Computed values

Mo1 S2 Se2 W1 (space group P3m1, #156) was studied in HSE06, where its calculated bandgap energy equals 1.20 eV. When Mo1 S2 Se2 W1 (alloy, P63/mmc) is measured, the optical gap is 1.74 eV (nanostructure, UV-Vis absorbance).

Al4 As3 Sb1 (space group P4̄3m, #215) was studied in r2SCAN, where its calculated bandgap energy equals 1.10 eV.

Within GW (G₀W₀@PBE), tetragonal germania is found to have a calculated bandgap energy of 3.33 eV. Experiment gives it a band gap of 4.68 eV (rutile).

Within r2SCAN, Au2Bi2PNCl2 (space group R3m) (at 1.5 GPa) is found to have a calculated bandgap energy of 0.00 eV.

Ga1 In1 S1 Se1 (space group R3m, #160) (under uniaxial strain of +3% in the [112̄0] direction) was studied in GW (G₀W₀@PBEsol), where its calculated bandgap energy equals 1.40 eV.

Within PBEsol, HfZr4CN4 (space group Imm2) (+0.75% shear strain between [100] and [001]) is found to have a calculated bandgap energy of 0.00 eV.

C1 Mo1 N3 Ti3 (space group Amm2, #38) (under biaxial strain of -2% in the (001) plane) was studied in PBEsol, where its calculated bandgap energy equals 0.00 eV.

Within PBE, IrAgCd4In2 (space group R3m) is found to have a calculated bandgap energy of 0.00 eV.

Al1 Ir1 Ru1 Ti1 (space group P4mm, #99) (9 GPa) was studied in HSE06, where its calculated bandgap energy equals 0.00 eV.

O6 Sr2 Ti1 Zr1 (space group Pmm2, #25) was studied in HSE06, where its calculated bandgap energy equals 3.93 eV.

Al1 Cu2 O4 Sc1 (space group P3̄m1, #164) was studied in LDA, where its calculated bandgap energy equals 2.06 eV.

Within RPBE, O4 Pd1 Tl1 Y1 (space group I4mm, #107) (cell parameters taken from YPdInO₄) is found to have a calculated bandgap energy of 0.00 eV.